Benchmark for KAs4N3O6 (P6/mmm)

### Lattice constant c
| source | value | notes |
|---|---|---|
| r2SCAN+D3(BJ) | 9.314 Å | calculated |
| experiment | 9.486 Å | single crystal, 45 K, synchrotron single-crystal X-ray diffraction |

### Lattice constant a
| source | value | notes |
|---|---|---|
| r2SCAN+D3(BJ) | 5.227 Å | calculated |
| experiment | 5.242 Å | single crystal, 45 K, synchrotron single-crystal X-ray diffraction |